| compound | space group | system | observed | functional | theoretical electronic band gap [eV] |
|---|---|---|---|---|---|
| rutile ruthenium oxide | - | +2.25% shear strain between [100] and [001] | unstrained RuO2 (P42/mnm): band gap = 0 eV (a metal, no gap) | PBEsol+DMFT | 0.00 |
| orthorhombic B$_{2}$Mn$_{2}$Si | Cmmm | - | - | HSE06 hybrid DFT | 0.00 |